Computed values

4H-gold (space group P63/mmc)
functional: DFT (r2SCAN)
K_0: 154 GPa
experimental value: Au (fcc, Fm-3m): bulk modulus = 167 GPa (ultrasonic)

LaMgAu4In2 (space group R-3m)
functional: DFT (r2SCAN)
K_0: 84 GPa

monoclinic germanium phosphide
functional: r2SCAN+rVV10
K_0: 34 GPa

Y-Rh-Al compound YRh2Al9 (space group I41/amd)
functional: DFT (r2SCAN)
K_0: 119 GPa

C12H10Cl2N2O4Pd (space group P-1)
functional: r2SCAN+rVV10
K_0: 19 GPa

Ti10RhSb5 (space group I422)
functional: DFT (r2SCAN)
K_0: 132 GPa

strontium rhodium silicide (Sr2Rh2Si) (space group C2/c)
functional: DFT (r2SCAN)
K_0: 60 GPa

yttrium bismuth antimonide (Y4Bi2Sb) (space group I-42d)
functional: r2SCAN+rVV10
K_0: 65 GPa

Pd-Zn-Al compound PdZnAl4 (space group I41/amd)
functional: DFT (r2SCAN)
K_0: 100 GPa

ordered Sr0.25Ca0.75MnO3 (space group Pm)
functional: r2SCAN+U
K_0: 191 GPa

strontium gallium antimonide (Sr5Ga2Sb) (space group I4/mcm)
functional: DFT (r2SCAN)
K_0: 29 GPa

rubidium mercury selenide (Rb2Hg3Se4) (space group Ibam)
functional: r2SCAN+rVV10
K_0: 26 GPa

potassium gold selenide (K3AuSe2) (space group R-3c)
functional: r2SCAN+rVV10
K_0: 21 GPa

tantalum niobium antimonide (Ta2NbSb) (space group Ama2)
functional: DFT (r2SCAN)
K_0: 193 GPa

La5YN6 (space group C2/m)
functional: DFT (r2SCAN)
K_0: 135 GPa

C26H28CdN4O8 (space group P-1)
functional: r2SCAN+rVV10
K_0: 21 GPa

Fe3Co2 (space group I4/mmm)
functional: DFT (r2SCAN)
K_0: 196 GPa

Ba2PtBi6 (space group P-3m1)
functional: r2SCAN+rVV10
K_0: 48 GPa

Ti8BiSb2 (space group C2/m)
functional: DFT (r2SCAN)
K_0: 101 GPa

Ca-Au-Bi compound Ca8AuBi5 (space group I-4)
functional: r2SCAN+rVV10
K_0: 38 GPa

Sc2Te3 (scandium(III) telluride) (space group R-3m)
functional: r2SCAN+rVV10
K_0: 30 GPa

aluminum titanium nitride (AlTiN2) (space group P4/mmm)
functional: DFT (r2SCAN)
K_0: 279 GPa

calcium iron iridium germanide (CaFeIrGe2) (space group I-4m2)
functional: DFT (r2SCAN)
K_0: 108 GPa

hafnium manganese antimonide (Hf4MnSb2) (space group I4/mcm)
functional: DFT (r2SCAN)
K_0: 89 GPa

C2H6N8O5 (space group P-1)
functional: r2SCAN+rVV10
K_0: 20 GPa

yttrium iron chloride (Y7FeCl12) (space group R-3)
functional: r2SCAN+rVV10
K_0: 21 GPa

lanthanum rhodium silver arsenide (La2Rh3AgAs4) (space group P-4m2)
functional: DFT (r2SCAN)
K_0: 126 GPa

strontium yttrium iron oxide (SrY3Fe4O12) (space group Pm)
functional: r2SCAN+U
K_0: 182 GPa

lanthanum ruthenium rhodium silicide (La2RuRh3Si4) (space group P-4m2)
functional: DFT (r2SCAN)
K_0: 134 GPa

bismuth gallium ruthenium oxide (BiGaRuO6) (space group P42nm)
functional: DFT (r2SCAN)
K_0: 179 GPa

Na5UO2(HSO4)(SO4)3·H2O (space group P-1)
functional: DFT (r2SCAN)
K_0: 36 GPa

Ba2CuAuP2 (space group P-6m2)
functional: r2SCAN+rVV10
K_0: 67 GPa